Task: estimate the optB88-vdW result for Sn₂InPd₃ in Cmmm, #65.
Answer: density of states within about 0.4 eV of the Fermi level 0.385 states/eV per atom

Q: What does HISS give for Sc4Au4CuAg3 in I4mm?
A: The density of states within about 0.4 eV of the Fermi level is 0.272 states/eV per atom and the energy of mixing from ScAuAg and ScAuCu in the P4/mmm structure is 7.626 meV/atom.

Task: estimate the AM05 result for W3Zn2CdGe6 in Fmmm.
Answer: density of states within about 0.4 eV of the Fermi level 0.618 states/eV per atom

Q: What does r2SCAN give for Al₈AuPt₃ in Pm3̄m, #221?
A: The density of states within about 0.4 eV of the Fermi level is 0.354 states/eV per atom.

Task: estimate the PBEsol result for Ga₂Al₂N₂PAs in Fmm2, #42.
Answer: density of states within about 0.4 eV of the Fermi level 0.151 states/eV per atom, highest zone-centre vibration of the computed cell 576.5 cm⁻¹ and energy of mixing from Ga4N2PAs and Al4N2PAs in the I-42m structure -4.182 meV/atom

Q: What does HSE06 give for delta-YH₂ in Fm3̄m, #225?
A: The density of states within about 0.4 eV of the Fermi level is 0.186 states/eV per atom.

Task: estimate the r2SCAN result for InAlAg₄Sc₆ in I4/mmm, #139.
Answer: density of states within about 0.4 eV of the Fermi level 0.740 states/eV per atom

Q: What does r2SCAN give for inverse perovskite InLa₃N?
A: The density of states within about 0.4 eV of the Fermi level is 0.481 states/eV per atom, the shear modulus (Hill average) is 45.71 GPa, the Young's modulus (Hill average) is 112.6 GPa, the elastic constant C11 is 134.2 GPa, the elastic constant C12 is 37.65 GPa and the elastic constant C44 is 44.07 GPa.

Task: estimate the HISS result for Pt₂TaSe₂S₃Te in Cm, #8.
Answer: density of states within about 0.4 eV of the Fermi level 0.150 states/eV per atom

Task: estimate the AM05 result for CuS in P6₃mc, #186 (+2.4% biaxial strain in the (0001) plane, other dimensions held).
Answer: density of states within about 0.4 eV of the Fermi level 0.841 states/eV per atom

Task: estimate the TM result for beta-Ni₄Mo.
Answer: density of states within about 0.4 eV of the Fermi level 1.082 states/eV per atom

Task: estimate the PBEsol result for ZrZnAl2 in P4/mmm.
Answer: density of states within about 0.4 eV of the Fermi level 0.257 states/eV per atom

Q: What does SOGGA give for GaAl₂Co₉ in Immm, #71?
A: The density of states within about 0.4 eV of the Fermi level is 1.184 states/eV per atom, the spin polarisation near the Fermi level is -63.76 %, the largest spin moment on one atom is 1.669 μB and the energy of mixing from Co3Al and Co3Ga in the Fm-3m structure is -1.122 meV/atom.

Q: What does r2SCAN give for In₃AlZn₂Zr₆ in I4mm, #107?
A: The density of states within about 0.4 eV of the Fermi level is 0.663 states/eV per atom.

Task: estimate the HISS result for Al₂Ir₃Mn in P3̄m1, #164.
Answer: density of states within about 0.4 eV of the Fermi level 0.169 states/eV per atom, spin polarisation near the Fermi level 32.97 % and largest spin moment on one atom 4.238 μB

Q: What does HSE06 give for In₄AsP₃ in Pm3̄m, #221?
A: The density of states within about 0.4 eV of the Fermi level is 0.366 states/eV per atom and the energy of mixing from InP and InAs in the Fm-3m structure is 10.68 meV/atom.

Q: What does PBEsol give for cubic FeBaO₃ in Pm3̄m, #221?
A: The density of states within about 0.4 eV of the Fermi level is 0.249 states/eV per atom, the spin polarisation near the Fermi level is -22.86 % and the largest spin moment on one atom is 2.780 μB.

Q: What does LDA give for InSbSe₂Te in Cm, #8?
A: The density of states within about 0.4 eV of the Fermi level is 0.095 states/eV per atom.

Q: What does BEEF-vdW give for InAl₅As₆ in P3̄1m, #162 (-3% uniaxial strain along [1-100])?
A: The density of states within about 0.4 eV of the Fermi level is 0.317 states/eV per atom, the energy relative to the unstrained cell is 3.678 meV/atom and the uniaxial stress, positive in tension is -2.189 GPa.

Task: estimate the r2SCAN result for Ru₉W₂Mo in P3̄m1, #164.
Answer: density of states within about 0.4 eV of the Fermi level 0.867 states/eV per atom

Q: What does rVV10 give for Pt₃Te₄Se₂ in R3, #146?
A: The density of states within about 0.4 eV of the Fermi level is 0.386 states/eV per atom, the shear modulus (Hill average) is 28.94 GPa, the Young's modulus (Hill average) is 73.87 GPa, the highest zone-centre vibration of the computed cell is 170.0 cm⁻¹, the energy of mixing from PtSe2 and PtTe2 in the P-3m1 structure is 11.52 meV/atom and the Poisson's ratio (Hill average) is 0.276.

Q: What does PBEsol give for Ni₄Sr₃BaSi₄ in I4mm, #107 (+0.75% biaxial strain in the (100) plane)?
A: The density of states within about 0.4 eV of the Fermi level is 0.693 states/eV per atom, the energy relative to the unstrained cell is 0.469 meV/atom and the mean in-plane stress, positive in tension is 0.443 GPa.

Q: What does r2SCAN give for L12 Au₃Pt?
A: The density of states within about 0.4 eV of the Fermi level is 0.430 states/eV per atom and the highest zone-centre vibration of the computed cell is 160.3 cm⁻¹.

Q: What does HSE06 give for PdCu₂Ti in P4/mmm, #123?
A: The density of states within about 0.4 eV of the Fermi level is 0.435 states/eV per atom, the spin polarisation near the Fermi level is 28.23 % and the largest spin moment on one atom is 1.259 μB.

Task: estimate the r2SCAN+D3(BJ) result for PtTa₄ in Fmmm, #69.
Answer: density of states within about 0.4 eV of the Fermi level 0.942 states/eV per atom

Task: estimate the LDA result for CrAu4 in C2/m (+4.5% biaxial strain in the (001) plane).
Answer: density of states within about 0.4 eV of the Fermi level 0.550 states/eV per atom and largest spin moment on one atom 3.427 μB
Measurements on unstrained CrAu4 (Au4X structure, I4/m) find an ordered moment of 3.2 μB (for Cr, literature magnetic measurement).

Q: What does r2SCAN give for GaNi₂Ag in P4/mmm, #123?
A: The density of states within about 0.4 eV of the Fermi level is 0.487 states/eV per atom and the highest zone-centre vibration of the computed cell is 268.8 cm⁻¹.

Task: estimate the LDA result for SnMo3S2Se6 in P3m1.
Answer: density of states within about 0.4 eV of the Fermi level 0.191 states/eV per atom

Task: estimate the HSE06 result for InCdBa₂ in Immm, #71.
Answer: density of states within about 0.4 eV of the Fermi level 0.629 states/eV per atom

Q: What does TM give for NbMo3 in P4/mmm?
A: The density of states within about 0.4 eV of the Fermi level is 0.538 states/eV per atom.

Q: What does r2SCAN-L give for TiWNbO₉ in P3m1, #156 (on the lattice of NbWIrO9)?
A: The density of states within about 0.4 eV of the Fermi level is 0.548 states/eV per atom, the spin polarisation near the Fermi level is -10.06 % and the largest spin moment on one atom is 0.421 μB.

Task: estimate the BEEF-vdW result for Cd₃MgB₈ in P6/mmm, #191.
Answer: density of states within about 0.4 eV of the Fermi level 0.231 states/eV per atom, shear modulus (Hill average) 64.01 GPa, Young's modulus (Hill average) 167.1 GPa, elastic constant C11 346.7 GPa, elastic constant C12 95.84 GPa and elastic constant C13 58.37 GPa